Calculated properties

Compound  Space group  System  Theory  Result  observed
Na3Mn2BiO6  C2  (001) plane strained biaxially by +1.5%  DD-r2SCANH  calculated smallest valence-to-conduction band gap at the same k-point 2.685 eV; largest local spin magnetic moment μ_spin 3.777 μB  -
RbCaCl3 (rubidium calcium chloride)  P4/mbm  in the RbSrCl3 lattice  vdW-DF-cx  calculated smallest valence-to-conduction band gap at the same k-point 5.113 eV  -
BaSrHgSn  F-43m  -  DFT-HSE06  calculated smallest valence-to-conduction band gap at the same k-point 0.709 eV  -
Ta2O5 (tantalum pentoxide)  C2/m  uniaxially strained by +0.8% along [001]  DFT-HSE06  calculated smallest valence-to-conduction band gap at the same k-point 4.900 eV; directionally averaged hole effective mass (harmonic mean) 1.252 m_0; E_strained − E_unstrained -0.052 meV/atom; σ (uniaxial, tension positive) 0.087 GPa  unstrained Ta2O5 (Amm2): band gap = 4.0 eV (powder, diffuse reflectance)
LiCd2GaTe4  I-4  -  revM06  calculated smallest valence-to-conduction band gap at the same k-point 3.234 eV  -
LaAuO2  Pnnm  (010) plane strained biaxially by +1%  DFT-HSE06  calculated smallest valence-to-conduction band gap at the same k-point 3.454 eV; E_strained − E_unstrained 1.450 meV/atom; average of the two in-plane principal stresses (tension taken as positive) 1.555 GPa  -
BP (boron phosphide)  P6_3/mmc  (0001) plane strained biaxially by +0.75%  GFN1-xTB (tight binding)  calculated smallest valence-to-conduction band gap at the same k-point 0.827 eV  BP (F-43m): smallest direct gap = 4.25 eV (film, photo- and electroreflectance)
BaZnGe2O6  R-3  -  DSH  calculated smallest valence-to-conduction band gap at the same k-point 6.847 eV  -